DFT results

Task: estimate the PBEsol result for PdCuTe₄ (P2/m).
Answer: elastic Debye temperature θD 229.7 K

Task: estimate the MGGAC result for Mn₂FeGe₃ (Cmmm).
Answer: near-Fermi-level density of states (DOS, window half-width ≈ 0.4 eV) 0.404 states/eV per atom, spin polarisation near the Fermi level -2.34 % and maximum local spin moment 2.530 μB

Q: What does PBEsol give for RhPb₂ (Cmce)?
A: The V/N is 22.6 A^3/atom.
As measured, RhPb2 (I4/mcm) has a volume of 21.64 Å³/atom (diffraction).

Task: estimate the r2SCAN result for CoNiPt₂ (Pmmm) (superlattice with 2/2 periodicity) (remark: doubtful: it includes the strain energy of another functional's geometry).
Answer: formation energy from the elements -0.14 eV atom⁻¹

Q: What does PBEsol give for a two-dimensional (2D) nanosheet of SnZnS₂ (remark: doubtful)?
A: The VBM depth below vacuum is 4.30 eV.

Q: What does rev-vdW-DF2 give for SmOBr (P4/nmm)?
A: The net magnetization is 1.67 μ_B/atom.

Q: What does HISS+SOC give for ScSeF (P4/nmm)?
A: The computed energy band gap is 1.55 eV.

Task: estimate the TM result for MgCdTe2 (P4/mmm).
Answer: near-Fermi-level density of states (DOS, window half-width ≈ 0.4 eV) 0.315 states/eV per atom

Q: What does optB86b-vdW give for Hf₂Zr₂FeCoNi₂ (Amm2) (superlattice with 1/1 periodicity) (remark: doubtful: it includes the strain energy of another functional's geometry)?
A: The formation energy from the elements is -0.41 eV atom⁻¹.

Task: estimate the HSE06 result for wolframite-type ScNbO₄ (P2/c).
Answer: mean separation ⟨d⟩ between scandium and its 6 closest neighbors 2.123 Å

Q: What does PBEsol+DMFT give for L12 NbCo3 (Pm-3m)?
A: The maximum long-time d-shell magnetic moment in the paramagnetic phase is 0.225 μB, the maximum short-time (τ = 0) d-shell moment is 1.728 μB and the effective mass enhancement is 1.502.

Task: estimate the PBEsol result for LuHfMnNi2 (Pmmn) (2 + 2 superlattice).
Answer: V/N 15.8 A^3/atom

Task: estimate the r2SCAN result for PtAu3 (R-3m).
Answer: near-Fermi-level density of states (DOS, window half-width ≈ 0.4 eV) 0.369 states/eV per atom

Q: What does PBEsol give for AlGaN₂ (P3m1) (superlattice with 1/1 periodicity)?
A: The V/N is 10.9 A^3/atom.

Task: estimate the r2SCAN result for MgHf₂ (R3̄m).
Answer: formation energy from the elements 0.05 eV atom⁻¹

Task: estimate the PBEsol result for zincite (ZnO).
Answer: arithmetic mean of the Voigt and Reuss shear moduli 40.40 GPa, aggregate Young's modulus Y (VRH) 110.9 GPa, elastic constant C11 202.1 GPa, elastic constant C12 123.6 GPa, elastic constant C13 109.2 GPa and elastic constant C33 215.8 GPa
Experiment gives ZnO (P63mc) a shear modulus of 46 GPa (wurtzite, Voigt average from measured single-crystal stiffnesses), a Young's modulus of 123.5 GPa (bulk reference value, conventional grain size), a C11 of 209.7 GPa (single crystal), a C12 of 121.1 GPa (single crystal, 300 K), a C13 of 105 GPa (wurtzite) and a C33 of 210.9 GPa (single crystal, 300 K).